Simulation summary

| Formula | Space group | System | experimental value | Method | Remark | Result |
|---|---|---|---|---|---|---|
| In₂O₃ | P3̄m1 | - | In2O3 (Ia-3): optical gap = 3.75 eV (undoped) | HSE06@PBE | - | computed smallest valence-to-conduction band gap at the same k-point 2.187 eV |
| Mg₃Pb₃S₈Zn₂ | C2/m | - | - | GLLB-SC | doubtful | m_e* 0.36 mₑ |
| PbY2ZrO6 | R32 | - | - | GGA-PBE | doubtful: it includes the strain energy of another functional's geometry | heat of formation -2.82 eV/atom |
| Co₂NiPt | P3m1 | - | - | LDA | - | magnetic moment per atom 1.07 μB/atom |
| MoCo | R-3m | on the lattice of MoRu | - | GGA-PBE | - | Drude ħω_p (c-axis component) 5.841 eV; orientation-averaged ρλ product 5.475 10⁻¹⁶ Ω m²; basal-plane ρλ 4.829 10⁻¹⁶ Ω m²; ρλ product along [001] 7.478 10⁻¹⁶ Ω m² |
| In₆Sn | C2/m | (001)-plane biaxial strain: -1.5% | - | GGA-PBEsol | - | maximum distance from Sn to its first-shell neighbors 3.420 Å; out-of-plane strain ε_⊥ for the (001) orientation 1.048 % |
| C₂Hf₃NTa₃ | P3 | - | - | GGA-PBEsol | - | computed energy gap 0.00 eV |
| HfNbS4 | - | sheet, +1% biaxial strain in its plane | - | CHGNet 0.3.0 (machine-learned potential) | - | energy difference ΔE with respect to the unstrained lattice 1.582 meV/atom; avg. in-plane σ_2D (tension > 0) 0.674 N/m |
| Mo₂PtS₈Ti | P3m1 | +2% biaxial strain parallel to (0001), zero out-of-plane strain | - | optB88-vdW | - | mean density of states in a window of roughly ±0.4 eV centred on E_F 0.314 states/eV per atom |
| HfZr2MoN4 | Pmm2 | - | - | SevenNet-l3i5 (machine-learned potential) | without LO-TO splitting | highest Γ-point phonon frequency 519 1/cm |
| IrRu | R3̄m | - | - | GGA-PBE | - | computed energy gap 0.00 eV |
| BiPb | Fm3̄m | - | - | GGA-PBE | doubtful: the k-mesh, or the interpolation on it, may be too coarse | mean density of states in a window of roughly ±0.2 eV centred on E_F 0.779 states/eV per atom; ⟨v_F⟩ 12.28 10⁵ m/s |
| BaO₆SnSrZr | Pmmm | - | - | SevenNet-0 (machine-learned potential) | - | heat of formation -2.75 eV/atom |
| CuNi | R3̄m | with the lattice vectors of TiCu | - | GGA-PBEsol | - | magnetic moment per atom 0.18 μB/atom |
| Mg2CdZn2Se5 | Imm2 | - | - | r²SCAN | - | static dielectric constant ε_0 8.4 |
| GaIn₂S₃ | P3̄m1 | - | - | PET-OMAD-S (machine-learned potential) | without LO-TO splitting | highest Γ-point phonon frequency 190 1/cm |
| C₇Hf₂Ta₃V₂ | R3m | (0001)-plane biaxial strain: +2.4% | - | MACE-MPA-0 (machine-learned potential) | - | energy difference ΔE with respect to the unstrained lattice 22.97 meV/atom; half-trace of the in-plane stress tensor (compression negative) 13.60 GPa |
| NiMgTi2O6 | R3 | - | - | GGA-PBEsol | - | atomic volume 10.0 Å^3/atom |
| ordered TiSi₀.₅Ge₀.₅ | Pmmm | (100)-plane biaxial strain: +1.2% | - | GGA-PBE | - | lowest optical-branch frequency at the BZ center (negative for an imaginary mode) 65.17 1/cm |
| MoS₂Te₂Ti | P6̄m2 | (0001)-plane biaxial strain: -1.5% | - | r²SCAN+rVV10 | - | computed energy gap 0.00 eV |
| CdGeO₄Zn | Imma | - | - | revPBE+D3(BJ) | - | computed smallest valence-to-conduction band gap at the same k-point 1.095 eV |
| Ni₃Sn₄ | C2/m | under uniaxial strain of -1% in the [010] direction | unstrained Ni3Sn4 (C2/m): volume = 17.86 Å³/atom (diffraction) | PET-MAD-S 1.6 (machine-learned potential) | - | atomic volume 17.6 Å^3/atom |
| Co₂Fe₃Pd | P3̄m1 | - | - | EAM (force field) | without LO-TO splitting | highest Γ-point phonon frequency 287 1/cm |
| hexagonal BN | - | - | BN (hexagonal layered, P63/mmc): smallest direct gap = 6.36 eV (film, 300 K, photocurrent excitation spectroscopy) | GGA-PBEsol | - | computed smallest valence-to-conduction band gap at the same k-point 3.437 eV |
| ordered Cd₀.₅Zn₀.₅S | P3m1 | (101̄0)-plane biaxial strain: -1.2% | - | mBJ | - | computed smallest valence-to-conduction band gap at the same k-point 2.633 eV |
| HfGe4SiN8 | R3m | -1.6% biaxial strain in the (10-10) plane | - | SevenNet-0 (machine-learned potential) | - | atomic volume 10.4 Å^3/atom |
| rock-salt FNa | - | - | band gap = 11.5 eV (approximate) | HSE06@PBE | - | computed energy gap 8.25 eV |
| PbAl2ZrO6 | Imm2 | - | - | PW91 | doubtful: it includes the strain energy of another functional's geometry | heat of formation -2.61 eV/atom |
| ordered Mg₀.₃₇₅Hg₀.₃₇₅Zn₀.₂₅S | C2/m | - | - | r²SCAN | - | computed energy gap 1.88 eV |
| delafossite CoO₂Pd | - | at p = 12 GPa | CoO2Pd (delafossite, R-3m) at ambient pressure: a = 2.83, c = 17.743 Å | GGA-PBE | - | a-axis lattice constant 2.798 Å; unit-cell parameter c 17.67 Å; ρ_calc 8.207 g/cm³; avg. NN distance r_NN 1.906 Å; min. O–1NN distance 1.882 Å; maximum distance from O to its first-shell neighbors 1.979 Å |
| BiLiO₆Ti₂ | Pmm2 | under uniaxial strain of -1.2% in the [100] direction | - | SevenNet-0 (machine-learned potential) | - | atomic volume 13.7 Å^3/atom |
| tetragonal O₃SrTi | I4/mcm | - | electron mass = 1.5 m_e (single crystal, quantum oscillations) | mBJ | doubtful | m_e* 0.83 mₑ |